Computed values

At the GW (G0W0@r2SCAN) level, GaIn2Na3O6 (P-31m) (-1% uniaxial deformation along [0001]) shows a computed minimum direct band gap of 4.268 eV. At the HSE06+D3(BJ) level, AuAgS (P2_1/m) shows a computed minimum direct band gap of 0.565 eV and a hole conductivity effective mass (directional harmonic mean) of 0.228 mₑ. According to DD-RSH-CAM+SOC, Ag2Sr2AsPO8 (Amm2) has a computed minimum direct band gap of 6.239 eV. According to GLLB-SC, massicot (PbO) has a computed minimum direct band gap of 4.087 eV. When PbO (P4/nmm) is measured, the smallest direct gap is 2.84 eV (300 K, optical absorption). At the revM06 level, Na2KPOS3 (Cm) (ε_biax = +4.5% in the (001) plane) shows a computed minimum direct band gap of 5.967 eV. At the HSE level, K6Fr2Te3Se (Fmm2) shows a computed minimum direct band gap of 2.573 eV. According to HSE, chalcopyrite CuBSe2 (I-42d) has a computed minimum direct band gap of 2.415 eV. At the HSE level, NaLaSeTe (R-3m) shows a computed minimum direct band gap of 3.192 eV and a hole conductivity effective mass (directional harmonic mean) of 1.291 mₑ.